Within PBEsol, trigonal TaZrCN in P3m1 (uniaxial strain ∥ [1-100]: -1.2%) is found to have a mean atomic volume of 12 Å³/atom.
orthorhombic Sr3ZrSn2O9 in Cmmm (biaxially strained by +2% in the (010) plane, cell otherwise fixed) was studied in PBEsol, where its elastic strain energy equals 11.49 meV atom⁻¹ and its avg. in-plane stress (+ = tension) equals 6.781 GPa.
Within HSE06@PBE, Cd2HgS3 in P3m1 is found to have a calculated smallest valence-to-conduction band gap at the same k-point of 1.165 eV.
Within r²SCAN, orthorhombic ordered MnSe0.75Te0.25 in Pmm2 is found to have a mh* (harmonic average over directions) of 0.242 m₀ and a max. atomic spin moment ms of 4.286 μ_B.
Within PBE0@PBE, orthorhombic K2PbWF12 in Cmmm is found to have a calculated E_gap of 5.4 eV.
orthorhombic perovskite potassium metaniobate (uniaxial strain ∥ [100]: +1%) was studied in PBE, where its frequency of the lowest Γ-point optical mode (negative values denote imaginary frequencies) equals -151.6 1/cm and its average ε∞ equals 5.252. In experiments on unstrained KNbO3 (Amm2), the electronic permittivity is 4.5 (single crystal, at 1060 nm, square of refractive index at 1.06 um).
alpha-MoO3 in Pnma was studied in HSE06@PBE, where its calculated smallest valence-to-conduction band gap at the same k-point equals 4.266 eV. In the lab, MoO3 (orthorhombic alpha-MoO3, Pnma) shows a smallest direct gap of 3.2 eV (nanostructure, diffuse reflectance spectroscopy).
rhombohedral ordered YIn0.5Ga0.5O3 in R3 (fixed Sc2InGaO6 cell) was studied in GW (G₀W₀@PBE), where its calculated E_gap equals 5.1 eV.